| Compound | Symmetry | System | Functional | Remark | Volume [Å³/atom] | experimental value |
|---|---|---|---|---|---|---|
| Hf3S4Se2 | P-3m1, #164 | - | DFT-LDA | - | 21.5 | - |
| rock salt cadmium(II) oxide | - | - | PET-OMat-S (machine-learned potential) | - | 13.7 | volume = 12.94 Å³/atom (diffraction) |
| W2TeO9 | P4/mmm, #123 | +1% (001) biaxial strain | DFT (PBEsol) | - | 13.9 | - |
| ordered Hg0.5Mg0.5S | P3m1, #156 | - | DFT (PBE) | - | 25.0 | - |
| stannic oxide | P6_222, #180 | - | DFT (PBE) | - | 22.8 | SnO2 (P42/mnm): volume = 11.92 Å³/atom (diffraction) |
| CoNiAl2 | P21 | at 6 GPa | MEAM (force field) | - | 12.0 | - |
| V2BiLiO7 | C2, #5 | - | DFT (PBEsol) | - | 13.7 | - |
| silver(I) carbonate | P6_3/mmc, #194 | - | DFT (PBE) | - | 14.3 | Ag2CO3 (P21/m): volume = 12.57 Å³/atom (diffraction) |
| Ag3KSe2 | C2/m, #12 | +3% (010) biaxial strain | DFT (PBE) | - | 25.9 | unstrained Ag3KSe2 (C2/m): volume = 23.98 Å³/atom (diffraction) |
| 3R-MoS2 | R3m | +1.5% biaxial strain in the (0001) plane | GFN1-xTB (tight binding) | doubtful: it relaxed to a cell whose proportions differ from the given one's by over 8% | 18.2 | unstrained MoS2 (R3m): volume = 17.61 Å³/atom (diffraction) |
| MoSeTe | R3m, #160 | - | DFT-LDA | - | 22.0 | - |
| ScY2AlO6 | Cm | - | MACE-MPA-0 (machine-learned potential) | - | 14.2 | - |
| CdSb-type zinc monoantimonide | - | uniaxial [100] strain of +1% | MACE-MPA-0+D3(BJ) (machine-learned potential) | - | 24.4 | unstrained ZnSb (Pbca): volume = 24.41 Å³/atom (diffraction) |
| fcc gold | - | - | MACE-MPA-0 (machine-learned potential) | - | 18.1 | volume = 16.96 Å³/atom (diffraction) |
| Ti2MgO4 | Fd-3m, #227 | at p = 2.5 GPa | DFT-LDA | - | 10.4 | - |
| ordered CsSnCl1.5Br1.5 | P-4m2, #115 | - | MACE-MPA-0 (machine-learned potential) | - | 38.2 | - |